DFT results

Within r²SCAN, eitelite Na2MgC2O6 is found to have a mean phonon thermal conductivity κph at a temperature of 300 K of 3.435 W/(m K), a lattice thermal conductivity perpendicular to the c axis at room temperature of 3.721 W/(m K), a c-axis lattice thermal conductivity at room temperature of 2.862 W/(m K) and an average κL at room temperature (isotopically pure) of 3.446 W/(m K).
Within HSE, trigonal ZrPd2O6 (space group P-31m) ([1-100] axis strained uniaxially by +0.5%) is found to have a calculated lowest direct bandgap of 2.730 eV.
Within PET-OMat-S (machine-learned potential), tetragonal Y6Zn2AlIn3 (space group I4mm) is found to have an enthalpy of formation of -0.5 eV atom⁻¹.
Within LDA, TiZrSnSe6 (space group R3) is found to have a calculated bandgap of 0.0 eV.
Within mTASK, hexagonal Gd2O2S (space group P-3m1) is found to have a maximum spin magnetic moment on a single atom of 6.777 μB. Experiment gives it an ordered moment of 6.78 μB (powder, for Gd, 1.8 K, magnetisation plateau above 12 T).
Within GGA-PBEsol, rhombohedral CsLaTe2 (space group R3m) ([11-20] axis strained uniaxially by -1.2%) is found to have a V/N of 42 Å3/atom.
Within GGA-PBEsol, monoclinic Al2B4As5P (space group Cm) (remark: doubtful: it relaxed to a cell whose proportions differ from the given one's by over 8%) is found to have a V/N of 16 Å3/atom.
monoclinic Sr2ZrPbO6 (space group P2_1/c) was studied in HSE, where its calculated bandgap equals 3.8 eV.
rhombohedral CsFeF6 (space group R-3m) was studied in r²SCAN+rVV10 (remark: doubtful), where its average electron effective mass equals 5.69 m_0.
Within DSH, orthorhombic Ba2MgO3 (space group Immm) is found to have a calculated lowest direct bandgap of 4.694 eV.
Within mBJ, CsMg4As3 (space group P4/mmm) is found to have a calculated lowest direct bandgap of 1.996 eV.
monoclinic K2CaI2Br2 (space group Cm) was studied in SevenNet-l3i5+D3(BJ) (machine-learned potential), where its enthalpy of formation equals -2.0 eV atom⁻¹.